{"formula": "Ga2Sc3N5", "sg": "C2/m", "xc": "r²SCAN", "cell volume per atom [A^3/atom]": 10.6}
{"formula": "K2WOCl5", "sg": "I4mm", "xc": "BLYP", "electronic DOS in a window of about ±0.2 eV centered on the Fermi energy [states/eV per atom]": 0.418}
{"formula": "Mg5CdTe3Se3", "sg": "Pmm2", "xc": "r²SCAN", "cell volume per atom [A^3/atom]": 23.8}
{"formula": "Bi2S2Se", "sg": "R-3m", "xc": "rMGGAC", "CBM effective mass [m_0]": 0.25}
{"formula": "alpha-PtO2", "sg": "P-3m1", "xc": "HSE06+D3(BJ)", "calculated minimum direct band gap [eV]": 3.543}
{"formula": "In4AsPSb2", "sg": "Cm", "xc": "BEEF-vdW", "formation energy per atom [eV per atom]": -0.14}
{"formula": "BeZnSnPbAs4", "sg": "I-4", "xc": "LDA", "remark": "doubtful: it includes the strain energy of another functional's geometry", "ΔH_mix relative to BeZnSn2As4 (I-4) and BeZnPb2As4 (I-4) [meV atom⁻¹]": -1.936}
{"formula": "InGa3AsSb3", "sg": "P3m1", "xc": "revTPSS", "calculated energy gap [eV]": 0.00}
{"formula": "GeC", "sg": "R-3m", "case": "-1% (0001) biaxial strain", "xc": "GFN1-xTB (tight binding)", "energy relative to the unstrained structure [meV atom⁻¹]": 2.799, "mean in-plane stress (negative in compression) [GPa]": -3.545}
{"formula": "half-Heusler TaIrGe", "xc": "SevenNet-l3i5 (machine-learned potential)", "bulk modulus [GPa]": 179}
{"formula": "LaAlO3", "sg": "Imma", "experimental value": "LaAlO3 (perovskite, R-3c): density = 6.532 g/cm³ (from unit-cell volume)", "xc": "r²SCAN", "mass per unit volume [g/cm³]": 6.513, "mean NN distance [angstrom]": 2.022, "a [angstrom]": 5.360, "length of lattice vector b [angstrom]": 7.572, "c lattice constant [angstrom]": 5.374, "average distance from the La site to its 5 nearest neighbors [angstrom]": 2.564}
{"formula": "PtRh4Ti5", "sg": "P4/mmm", "xc": "r²SCAN", "lowest optical phonon frequency at Γ (imaginary shown as negative) [cm⁻¹]": 49.34}
{"formula": "GaAl3PBi3", "sg": "Cm", "xc": "r²SCAN", "cell volume per atom [A^3/atom]": 28.8}
{"formula": "InGa2AlN2Sb2", "sg": "Pm", "xc": "HSE06", "formation energy per atom [eV per atom]": -0.04}
{"formula": "BaMgTe2", "sg": "Cm", "xc": "DSH", "calculated energy gap [eV]": 2.41}
{"formula": "BaLa2Zn3", "sg": "P4/mmm", "xc": "PBEsol", "in-plane ρλ product [10⁻¹⁶ Ω m²]": 15.51, "ρ0λ along c [10⁻¹⁶ Ω m²]": 19.37, "isotropic Poisson ratio (VRH)": 0.258, "isotropic aggregate VP [km s⁻¹]": 3.423, "polycrystalline transverse sound velocity [km s⁻¹]": 1.956, "Debye temperature from elastic constants [K]": 215.6}
{"formula": "MgHgZn3Te5", "sg": "R3m", "xc": "PBEsol", "Debye temperature from elastic constants [K]": 188.4}
{"formula": "In3AlP2Sb2", "sg": "Pmm2", "xc": "HSE06", "calculated energy gap [eV]": 0.79}
{"formula": "Li4CuNI2", "sg": "Immm", "xc": "HSE06", "mass per unit volume [g/cm³]": 3.739, "mean NN distance [angstrom]": 2.174, "a [angstrom]": 3.810, "length of lattice vector b [angstrom]": 6.720, "c lattice constant [angstrom]": 12.46, "average distance from the I site to its 6 nearest neighbors [angstrom]": 2.900}
{"formula": "Cs2BaH4", "sg": "I4/mmm", "xc": "PBEsol", "calculated energy gap [eV]": 2.23}
{"formula": "MnSn2", "sg": "I4/mcm", "experimental value": "volume = 20.13 Å³/atom (diffraction)", "xc": "r²SCAN", "remark": "doubtful: the k-mesh, or the interpolation on it, may be too coarse", "cell volume per atom [A^3/atom]": 21.0}
{"formula": "ScTi2Zn6", "sg": "P6/mmm", "case": "lattice parameters set to ScZr2Zn6 values", "xc": "HSE06", "calculated energy gap [eV]": 0.00}
{"formula": "Lu2GaAl2N5", "sg": "I-4m2", "xc": "revTPSS", "CBM effective mass [m_0]": 0.24}
{"formula": "Zr5Nb3", "sg": "P4/mmm", "xc": "PBEsol+DMFT", "largest paramagnetic-state d-shell local moment at long times [Bohr magnetons]": 0.294, "largest unscreened (instantaneous) d-shell local moment [Bohr magnetons]": 1.806, "quasiparticle mass enhancement": 1.089}
{"formula": "MgHfRuAu", "sg": "F-43m", "xc": "HSE06", "electronic DOS in a window of about ±0.2 eV centered on the Fermi energy [states/eV per atom]": 0.471, "mean magnitude of the group velocity on the Fermi surface [10⁵ m/s]": 6.466, "elastic stiffness constant C11 [GPa]": 126.5, "elastic stiffness constant C12 [GPa]": 166.3, "elastic stiffness constant C44 [GPa]": 76.84}
{"formula": "Au2AgGa", "sg": "P4/mmm", "xc": "LDA", "cell volume per atom [A^3/atom]": 16.5}
{"formula": "Ta2Co3Cu", "sg": "R-3m", "case": "+2.25% [0001]/[1-100] shear strain", "xc": "r²SCAN", "electronic DOS in a window of about ±0.2 eV centered on the Fermi energy [states/eV per atom]": 0.902, "energy relative to the unstrained structure [meV atom⁻¹]": 2.097, "shear stress σs [GPa]": 2.399}
{"formula": "LaTeF", "sg": "P-6m2", "xc": "r²SCAN", "bulk modulus [GPa]": 71}
{"formula": "Au2CdSiTe4", "sg": "I-4", "case": "lattice parameters set to Au2ZnSiTe4 values", "xc": "optB88-vdW", "calculated energy gap [eV]": 0.00}
{"formula": "Si3C", "sg": "C2/m", "xc": "r²SCAN", "remark": "without LO-TO splitting", "top zone-centre optical mode [cm⁻¹]": 680}
{"formula": "HfRu2Sb2", "sg": "I4/mmm", "xc": "MS-PBEl", "cell volume per atom [A^3/atom]": 19.6}
{"formula": "Th2N2Se", "sg": "P-3m1", "case": "+2% strain along [1-100], no Poisson relaxation", "xc": "PBEsol", "total (electronic + ionic) dielectric constant": 22.2}